Calculated properties

* tetragonal Co1 Ni1 Si4 (No. 123): PBEsol density of states within about 0.2 eV of the Fermi level 0.186 states/eV per atom
* tetragonal Ca1 Ge2 Pd2 (100) surface (No. 139), 6.4 Å film: PBEsol density of states within about 0.2 eV of the Fermi level 0.547 states/eV per atom
* rhombohedral Sb (0001) surface, 7.4 Å film: PBE+SOC (remark: doubtful) density of states within about 0.2 eV of the Fermi level 0.103 states/eV per atom
* WC-type NbN (11-20) surface, 4.4 Å film: r2SCAN density of states within about 0.2 eV of the Fermi level 0.790 states/eV per atom
* hexagonal ordered Ta0.5Nb0.5C (No. 187): PBEsol density of states within about 0.2 eV of the Fermi level 0.428 states/eV per atom, mean Fermi velocity 6.258 10⁵ m/s
* orthorhombic Hf1 N3 Ti2 (001) surface (No. 71), 13.9 Å film: PBE density of states within about 0.2 eV of the Fermi level 0.387 states/eV per atom
* Ga1 H2 Li1 Na1, (110) film, about 8 Å thick (on the ordered crystal's own axes): PBE (remark: doubtful) density of states within about 0.2 eV of the Fermi level 0.094 states/eV per atom
* tetragonal Ge1 Mo1 Si1 (100) surface (No. 107), 6.6 Å film: PBEsol density of states within about 0.2 eV of the Fermi level 0.790 states/eV per atom
* Sn, (100) film, about 12 Å thick, with Sb for the outermost Sn: PBE (remark: doubtful: the k-mesh, or the interpolation on it, may be too coarse) density of states within about 0.2 eV of the Fermi level 0.503 states/eV per atom
* Au1 S1, (10-10) film, about 10 Å thick: PBE density of states within about 0.2 eV of the Fermi level 0.819 states/eV per atom
* tetragonal As2 Ba1 Co1 Fe1 (100) surface (No. 119), 7.8 Å film: PBE (remark: doubtful) density of states within about 0.2 eV of the Fermi level 1.109 states/eV per atom
* trigonal Al3 Cu1 Pt1 (No. 156): PBEsol density of states within about 0.2 eV of the Fermi level 0.202 states/eV per atom
* rock-salt HfN (Fm-3m), (110) surface, 4.8 Å film: PBE density of states within about 0.2 eV of the Fermi level 0.664 states/eV per atom
* rhombohedral As1 Au1 Ga1 P1 (No. 160): r2SCAN density of states within about 0.2 eV of the Fermi level 0.385 states/eV per atom, mean Fermi velocity 6.357 10⁵ m/s
* NiCu2 (Immm), (100) surface, 3.7 Å film: PBEsol (remark: doubtful) density of states within about 0.2 eV of the Fermi level 0.903 states/eV per atom
* CrB4 (Immm), (110) surface, 4.8 Å film: BLYP (remark: doubtful) density of states within about 0.2 eV of the Fermi level 0.499 states/eV per atom
* CoNiSi2 (Pmc21): PBE density of states within about 0.2 eV of the Fermi level 0.335 states/eV per atom
* monoclinic As3 Bi2 Br3 Sb2 (No. 8): PBE+D3(BJ) density of states within about 0.2 eV of the Fermi level 0.264 states/eV per atom
* Zr2Fe (I4/mcm), (101) surface, 6.3 Å film: r2SCAN density of states within about 0.2 eV of the Fermi level 1.169 states/eV per atom
* Li2Au3Sn (C2/m), (010) surface, 8.4 Å film: PBE density of states within about 0.2 eV of the Fermi level 0.255 states/eV per atom
* fcc Pd: r2SCAN density of states within about 0.2 eV of the Fermi level 1.995 states/eV per atom, mean Fermi velocity 3.026 10⁵ m/s
* monoclinic Ag2 Cu1 Sn1 (010) surface (No. 6), 20.6 Å film: PBEsol density of states within about 0.2 eV of the Fermi level 0.291 states/eV per atom
* RuTi, (110) film, about 9 Å thick, with Ni for the outermost Ru: LDA density of states within about 0.2 eV of the Fermi level 0.711 states/eV per atom
* fcc Co: PBE density of states within about 0.2 eV of the Fermi level 1.121 states/eV per atom, mean Fermi velocity 3.841 10⁵ m/s, spin polarisation near the Fermi level -73.42 %, largest spin moment on one atom 1.692 μB [lab value: Co (cubic close-packed (fcc), nanocrystalline, Fm-3m): ordered moment 1.8 μB (film, 21.6 nm, for Co, 300 K, SQUID magnetometry)]
* L10 NiFe (110) surface (No. 123), 3.5 Å film: PBEsol density of states within about 0.2 eV of the Fermi level 0.988 states/eV per atom, spin polarisation near the Fermi level -63.74 %, largest spin moment on one atom 2.839 μB
* SrRu2As2 (I4/mmm), (100) surface, 4.2 Å film: PBE (remark: doubtful) density of states within about 0.2 eV of the Fermi level 0.716 states/eV per atom
* NbO2 (P63/mmc), sheet, 4 layers: PBE+D3(BJ) density of states within about 0.2 eV of the Fermi level 0.720 states/eV per atom
* Al2Cu (Immm), (001) surface, 16.6 Å film: PBEsol density of states within about 0.2 eV of the Fermi level 0.326 states/eV per atom
* tetragonal In (No. 139): PW91 density of states within about 0.2 eV of the Fermi level 0.453 states/eV per atom, mean Fermi velocity 14.53 10⁵ m/s
* Au2 Pd1, (001) film, about 12 Å thick, with Cu for the outermost Au: r2SCAN+SOC density of states within about 0.2 eV of the Fermi level 0.361 states/eV per atom
* rocksalt InN (001) surface (No. 225), 4.7 Å film: LDA (VWN) density of states within about 0.2 eV of the Fermi level 0.148 states/eV per atom
* orthorhombic Ge2 Si4 V1 W2 (No. 69): PBE density of states within about 0.2 eV of the Fermi level 0.349 states/eV per atom, shear modulus (Hill average) 150.0 GPa, Young's modulus (Hill average) 356.2 GPa, Poisson's ratio (Hill average) 0.187, longitudinal speed of sound in a polycrystal 6.621 km/s, transverse speed of sound in a polycrystal 4.107 km/s